First-principles data

r²SCAN predicts that monoclinic RbBiSbF7 [P2_1, #4] has a high-frequency dielectric constant ε∞ of 2.53, a min ω_opt(Γ) of 29 cm^-1, a highest Γ-point phonon frequency including LO–TO splitting of 564 cm^-1, a wavenumber of the lowest infrared-active vibration of 29 cm^-1 and a birefringence in the static limit of 0.67. r²SCAN predicts that tetragonal KNa2BN2 [I4/mmm, #139] has a high-frequency dielectric constant ε∞ of 3.01, a wavenumber of the softest optical phonon of 90 cm^-1, a highest Γ-point phonon frequency including LO–TO splitting of 1766 cm^-1 and a Pekar factor 1/ε∞ − 1/ε_0 of 0.220. HSE06 predicts that fluorite-type magnesium fluoride (remark: without LO-TO splitting) has a highest Γ-point phonon frequency of 401 cm^-1. In the lab, MgF2 (rutile, P42/mnm) shows a highest zone-centre phonon of 511.2 cm⁻¹ (single crystal, 300 K, Raman spectroscopy). r²SCAN gives monoclinic CuScSeS [C2/m, #12] a formation enthalpy of -1.39 eV per atom. r²SCAN gives ScRuSb [R-3m] an average volume per atom of 20.6 Å3/atom. r²SCAN predicts that TiNiSi-type LaPtSn [Pnma, #62] has a ρ of 10.35 g/cm^3, an E_compound − E_competing phases of 16 meV/atom, a cohesive energy per atom of 5.42 eV per atom and a density of states at the Fermi level of 0.67 per eV per atom. HSE06 gives rhombohedral MgCdSn2O6 [R3, #146] a net magnetization of 0.00 μB/atom. r²SCAN gives monoclinic Na5Li3Nb8O24 [Pm, #6] a net magnetization of 0.00 μB/atom. r2SCAN+rVV10 gives antifluorite lithium telluride [Fm-3m, #225] a maximum zone-center phonon frequency without the nonanalytic correction of 307 cm^-1, a Raman shift of the strongest line from 120 to 400 cm⁻¹ of 307 cm^-1, a Raman efficiency of the most intense line between 120 and 400 cm⁻¹ of 53.3 10⁻⁹ per cm and steradian, a combined scattering efficiency of all Raman peaks from 120 to 400 cm⁻¹ (longitudinal optical phonons omitted) of 53.3 10⁻⁹ per cm and steradian and a fraction of the full spectrum's integrated Raman intensity due to the strongest line from 120 to 400 cm⁻¹ of 100 %. HSE06, on the structure from r2SCAN, of the electrons alone, at long wavelengths predicts that Li2ZrF6 [P-31m] has a n (HSE06) of 1.482 and a birefringence Δn calculated with HSE06 of 0.009. isotropic Eliashberg theory in PBEsol predicts that tetragonal ThSnPo [I4/mmm, #139] has an isotropic Eliashberg Tc of 0.0 K. r²SCAN gives orthorhombic NaBP2O7 [Pcca, #54] a high-frequency dielectric constant ε∞ of 2.14. r²SCAN gives rhombohedral SrBeO2 [R-3c, #167] a r2SCAN electronic dielectric constant of 3.07. r2SCAN+rVV10 with independent particles and HSE06's gap gives triclinic Tl3SbTe3 [P1, #1] (gap: HSE06, wavelength: 589, thickness: 500) an IPA optical dielectric constant of 18.15. r²SCAN predicts that Au2Hg [Cmcm] has an average volume per atom of 18.8 Å3/atom. r2SCAN+rVV10 gives α-tin(II) selenide [Pnma, #62] an electron effective mass for density of states calculations of 0.24 m_0, an effective electron mass mn* in the direction of lowest mass of 0.12 m_0, a m*e along the heaviest axis of 0.19 m_0, an interband spacing to the next-higher band at the electron band edge of 0.00 eV, a valence-band DOS effective mass of 0.41 m_0 and a hole effective mass in the lightest direction of 0.09 m_0. Experimentally, it has a hole mass of 0.2 m_e (orthorhombic Pnma (layered, black-phosphorus-like), Shubnikov-de Haas oscillations). AMSET (r2SCAN's bands fitted to HSE06's, with spin-orbit coupling) gives tetragonal inverse spinel magnesium orthostannate (temperature: 300, bands: hse06, carriers: electrons, doping: 19) an AMSET thermopower at n = 10¹⁹ cm⁻³ and T = 300 K of -145 uV/K, a peak n-type thermoelectric power factor S²σ at 300 K from AMSET of 3.8 μW/(cm K²) and a maximum figure of merit zT under electron doping at 300 K using an assumed lattice thermal conductivity of 0.10. r²SCAN gives trigonal Ni2Ir7C [P-3m1, #164] a ρ of 19.26 g/cm^3, a cohesive energy per atom of 6.54 eV per atom and a density of states at the Fermi level of 0.877 per eV per atom. PBEsol, fully quasi-harmonic predicts that orthorhombic CuZn3 [Cmcm, #63] has a full-QHA αV/3 at 300 K (PBEsol) of 24.4 ppm/K. r²SCAN predicts that PdBi [P63/mmc] has a 300 K resistivity of 8-nm-wide square nanowires calculated with the r²SCAN functional of 23.2 uOhm cm. HSE06 gives orthorhombic LiSr2NiN2 [Pmmm, #47] an average volume per atom of 17.3 Å3/atom. r²SCAN predicts that orthorhombic Rb2Na3(CN2)2(N3) [Fmmm, #69] has a net magnetization of 0.00 μB/atom. r2SCAN, of the electrons alone, at long wavelengths predicts that KBeNbO4 [Pna21] has a refr. index of 1.699 and a birefringence magnitude of 0.024. r2SCAN+rVV10 predicts that Na2Li2TiS4 [I-42m] has a net magnetization of 0.00 μB/atom. r²SCAN predicts that orthorhombic GdFeCo2B2 [Cmmm, #65] has a bulk elastic modulus of 180 GPa. PBEsol gives tetragonal Na2Sr2Tl [I4/mmm, #139] (wavelength: 633, thickness: 10) a b* color value (+ yellow, − blue) of 12, a metric chroma (C*) of 12, a flat-surface solar absorptance of 30 %, a T_vis (daylight, 10 nm thick film) of 59 %, a width of the energy window where the principal components of Re ε differ in sign of 0.00 eV and a polarised reflectance contrast ΔR at 633 nm of 3 points. r2SCAN+rVV10 gives Tl2Ta3S6 [R32] a width of the energy window where the principal components of Re ε differ in sign of 0.33 eV, a metric chroma (C*) of 10, a L* of 59, an a* value of 0.00, a b* color value (+ yellow, − blue) of -10 and a lowest plasma energy ħω_p over all polarisations of 0.25 eV. PBEsol predicts that tetragonal ScHgH [P4/nmm, #129] has an average volume per atom of 14.6 Å3/atom. r²SCAN predicts that CsIrPtAs2 [I-4m2] has an average volume per atom of 24.1 Å3/atom. r²SCAN gives hexagonal TlScS2 [P6_3/mmc, #194] a ρ of 5.61 g/cm^3, an E_compound − E_competing phases of -20 meV/atom and a cohesive energy per atom of 4.60 eV per atom. r²SCAN predicts that hexagonal NaNbSe2 [P6_3/mmc, #194] (remark: without LO-TO splitting) has a highest Γ-point phonon frequency of 309 cm^-1. r²SCAN gives orthorhombic Dy3Hg3Sn2 [Cmcm, #63] a ρ of 11.11 g/cm^3, an E_compound − E_competing phases of 2 meV/atom and a density of states at the Fermi level of 0.52 per eV per atom.